DFT results

ilmenite-type magnesium metastannate (R-3), (0001) face, film thickness 9.3 Å by GGA-PBE => electron affinity (EA) 2.70 eV
CuPt-ordered As2GaIn, (11-20) face, film thickness 4.2 Å by GGA-PBE => electron affinity (EA) 3.66 eV
tetragonal STO (I4/mcm), (100) face, film thickness 11.0 Å by rev-vdW-DF2 => electron affinity (EA) 4.10 eV; vs lab value: SrTiO3 (Pm-3m): electron affinity 3.9 eV
zinc difluoride (ZnF2), (001) thin film, ca. 8 Å thick, outermost zinc exchanged for cadmium by HSE06@PBE => electron affinity (EA) 3.28 eV
Cs2I3Rb (I4/mmm), (110) face, film thickness 11.3 Å by HSE06@PBE => electron affinity (EA) 1.31 eV
Cu3InO2 (R-3m), (0001) face, film thickness 13.1 Å by GGA-PBEsol => electron affinity (EA) 4.07 eV
chalcopyrite CdSiAs2 (I-42d), (110) surface, 8.5 Å film by r²SCAN => electron affinity (EA) 4.32 eV; vs lab value: CdSiAs2 (chalcopyrite, I-42d): electron affinity 3.85 eV
C (R-3m), sheet, 5 layers by rev-vdW-DF2 => electron affinity (EA) 4.46 eV; vs lab value: C (graphene, P6/mmm): electron affinity 4.6 eV (monolayer)
γ-indium monoselenide (R3m), 2D form, 1-layer slab by TPSS => electron affinity (EA) 4.30 eV; vs lab value: InSe (layered, R3m): electron affinity 4.45 eV (few layers)
SrCaOsH6 (F-43m), (110) surface, 7.8 Å film by PW91 => electron affinity (EA) 2.35 eV
tetradymite (Bi2STe2) (R-3m), 2D form, 2-layer slab by PBE+D3(BJ) => electron affinity (EA) 4.50 eV
Hg3Se2Te2Zn (Cm), (010) face, film thickness 4.4 Å by WC => electron affinity (EA) 3.42 eV
In2NP (Pmc2_1), (110) face, film thickness 6.6 Å by GGA-PBEsol => electron affinity (EA) 4.32 eV
As2Se3 (C2/m), sheet, 1 layer by revTPSS => electron affinity (EA) 4.37 eV
In3STe2, 2D form by HSE06@PBE => electron affinity (EA) 3.55 eV
CaCd2P2 (P-3m1), (11-20) face, film thickness 4.3 Å by GGA-PBE => electron affinity (EA) 3.55 eV
zabuyelite (lithium carbonate) (C2/c), (001) face, film thickness 11.5 Å by HSE06@PBE => electron affinity (EA) 0.72 eV
indium(III) phosphide (InP), (110) face, film thickness 8.3 Å by GGA-PBEsol => electron affinity (EA) 3.98 eV; vs lab value: electron affinity 4.38 eV (single crystal, (110) face, photoelectric threshold minus gap)
chalcopyrite copper aluminum telluride, (110) face, film thickness 8.6 Å by GGA-PBE => electron affinity (EA) 4.03 eV
In3AsSb2 (I-4m2), (100) surface, 6.8 Å film by HSE => electron affinity (EA) 4.28 eV
GeBiSbTe4, neutral Te vacancy (next to 3 Bi and 3 Ge) in a sheet, 28-atom cell by PBE0@PBE (remark: doubtful) => electron affinity (EA) 4.44 eV
cesium triiodide (CsI3) (Pnma), (010) face, film thickness 13.6 Å by GGA-PBEsol => electron affinity (EA) 3.83 eV
half-Heusler hafnium nickel tin (F-43m), (110) face, film thickness 4.3 Å by r²SCAN => electron affinity (EA) 3.78 eV
PbF4 (I4/mmm), sheet, 1 layer by r²SCAN+rVV10 => electron affinity (EA) 7.76 eV
Sc2TiSiO7 (Cm), (010) surface, 4.3 Å film by WC => electron affinity (EA) 2.07 eV
C2KLaO6 (Pmn2_1), (100) face, film thickness 5.1 Å by GGA-PBEsol => electron affinity (EA) 2.27 eV
InAlN2 (I-42d), (110) surface, 9.9 Å film by BLYP => electron affinity (EA) 3.93 eV
MoS3TeW (Pmn2_1), 2D form, 1-layer slab by vdW-DF2 (remark: doubtful) => electron affinity (EA) 4.62 eV
ferroelectric LN, (11-20) face, film thickness 7.7 Å by GGA-PBEsol => electron affinity (EA) 4.53 eV; vs lab value: LiNbO3 (R3c): electron affinity 1.5 eV
lithium zinc antimonide (LiZnSb) (P6_3mc), (11-20) face, film thickness 6.5 Å by GGA-PBE => electron affinity (EA) 4.05 eV
lithium calcium silicate (Li2CaSiO4) (I-42m), (100) face, film thickness 7.6 Å by HSE06@PBE => electron affinity (EA) 2.85 eV
Br2CsK, (11-20) thin film, ca. 7 Å thick, outermost cesium exchanged for thallium by PBE0@PBE => electron affinity (EA) 1.67 eV